When a two-dimensional crystal of Ga4SeS3 (C2/m) (layer number N = 1) is calculated with HSE06+D3, the calculated direct gap Eg,dir is 3.365 eV. We ran HSE06 on Al6P5Sb (100) (C2) (film thickness 11.8 Å) and found that its calculated direct gap Eg,dir is 1.518 eV. When Y2Sc3GaN6 (100) (C2/m) (film thickness 20.6 Å) is calculated with HSE06, the calculated direct gap Eg,dir is 1.346 eV. When Y3Sc2InN6 (C2/m) is calculated with HSE06, the calculated direct gap Eg,dir is 1.711 eV and the reciprocal of the direction-averaged inverse hole effective mass is 0.466 m_e. We ran HISS on a sheet of ZrS2 (R-3m) (2 layers) and found that its calculated direct gap Eg,dir is 3.081 eV and its reciprocal of the direction-averaged inverse hole effective mass is 0.285 m_e. We ran GAM on Ag2HgI4 (101) (I-42m) (film thickness 5.7 Å) and found that its calculated direct gap Eg,dir is 2.128 eV. As measured, Ag2HgI4 (I-4) has a band gap of 2.45 eV (nanostructure, diffuse reflectance). We ran HISS on Y3ScC2Se2 (11-20) (P3m1) (film thickness 7.3 Å) and found that its calculated direct gap Eg,dir is 2.132 eV. When a two-dimensional crystal of SnTeS4 (Pmn21) (layer number N = 1) is calculated with TPSS, the calculated direct gap Eg,dir is 1.216 eV. When K2Pd3Te4 (001) (Fmmm) (film thickness 20.2 Å) is calculated with optB88-vdW, the calculated direct gap Eg,dir is 0.253 eV. We ran r²SCAN on SrMg2F6 (P-31m) and found that its calculated direct gap Eg,dir is 8.075 eV. When Mg2Zn2Se3Te (010) (Cm) (film thickness 10.4 Å) is calculated with HISS, the calculated direct gap Eg,dir is 3.466 eV. We ran r²SCAN on Tl5F3Br2 (010) (C2/m) (film thickness 6.4 Å) and found that its calculated direct gap Eg,dir is 2.375 eV. We ran HSEsol on ScInAl2N4 (P3m1) and found that its calculated direct gap Eg,dir is 2.799 eV. We ran HSE12s on CaSnF6 (Fm-3m) and found that its calculated direct gap Eg,dir is 8.652 eV. When the (001) surface of Cu2HfSSe2 (C2/m) (6.6 Å film) is calculated with HSE06, the calculated direct gap Eg,dir is 1.413 eV. When tetragonal CsAuBr3 perovskite (100) (I4/mmm) (film thickness 11.5 Å) is calculated with HSE06@PBE, the calculated direct gap Eg,dir is 1.662 eV. In the lab, bulk CsAuBr3 (I4/mmm) shows a band gap of 1.6 eV (optical measurement). We ran LDA on In4PAs3 (010) (Cm) (film thickness 4.3 Å) and found that its calculated direct gap Eg,dir is 1.848 eV. When BaLaS2F (P4/nmm) is calculated with HSEsol, the calculated direct gap Eg,dir is 1.224 eV. When a two-dimensional crystal of MgAl2Se4 (R-3m) (layer number N = 1) is calculated with HSE03+SOC, the calculated direct gap Eg,dir is 1.972 eV and the reciprocal of the direction-averaged inverse hole effective mass is 0.487 m_e. When LaTlSeTe (11-20) (R3m) (film thickness 11.2 Å) is calculated with rSCAN, the calculated direct gap Eg,dir is 1.755 eV. We ran HISS on Hf5S8Se2 (C2/m) and found that its calculated direct gap Eg,dir is 2.178 eV and its reciprocal of the direction-averaged inverse hole effective mass is 0.761 m_e. When Sn6SSe5 (010) (C2/m) (film thickness 12.6 Å) is calculated with HSE06, the calculated direct gap Eg,dir is 1.162 eV. When CsK2CdF5 (Immm) is calculated with r2SCAN+SOC, the calculated direct gap Eg,dir is 5.286 eV. When a two-dimensional crystal of In2Te3 (C2/m) (2 layers thick) is calculated with HSE06+D3, the calculated direct gap Eg,dir is 1.493 eV. When bulk In2Te3 (F-43m) is measured, the smallest direct gap is 1.14 eV (298 K).